Simulation summary

crystal	symmetry	case	theory	remark	result	expt.
NaBeAs	P6<sub>3</sub>/mmc, No. 194	-	r2SCAN meta-GGA	-	mean atomic volume 18.6 Å^3/atom	volume 18.85 Å³/atom (diffraction)
La<sub>2</sub>Sn<sub>2</sub>S<sub>3</sub>OCl<sub>2</sub>	Pm, No. 6	-	DFT (PBEsol)	without LO-TO splitting	maximum zone-center phonon frequency (no LO-TO splitting) 431 cm⁻¹	-
ordered Cs<sub>0.5</sub>K<sub>0.5</sub>CaAs	P4mm, No. 99	at the lattice parameters of CsKCa<sub>2</sub>P<sub>2</sub>	HSE06 hybrid DFT	-	theoretical band-gap energy 2.06 eV	-
Nb<sub>4</sub>CN<sub>3</sub>	Amm2, No. 38	-	DFT (PBEsol)	-	bulk resistivity at room temperature 16.9 μΩ-cm	-
KAsTe2	R3m	-	PET-OMAD-S (machine-learned potential)	-	K<sub>0</sub> 30 GPa	-
Mo<sub>2</sub>Ga	I4/mmm, No. 139	-	DFT (PBEsol)	-	elastic modulus C<sub>13</sub> 156.7 GPa; elastic modulus C<sub>33</sub> 317.9 GPa; elastic modulus C<sub>44</sub> 86.00 GPa; Drude plasma energy ħω_p averaged over directions 4.909 eV; intraband plasma energy for polarisation parallel to the basal plane 4.668 eV; free-carrier plasma energy in the c direction 5.357 eV	-
ordered Ir<sub>3</sub>Si<sub>0.5</sub>Ge<sub>0.5</sub>	I-42m, No. 121	-	HSE06 hybrid DFT	-	DOS within ~0.2 eV of E<sub>F</sub> 0.429 states/eV per atom	-
ZnInAlS<sub>4</sub>	I-4, No. 82	-1.5% equibiaxial strain in (100)	r2SCAN meta-GGA	-	softest optical mode frequency at q = 0 (negative if unstable) 91.52 cm⁻¹; relative permittivity ε<sub>r</sub> (electronic contribution, averaged over directions) 5.148; mean long-wavelength refractive index 2.269	-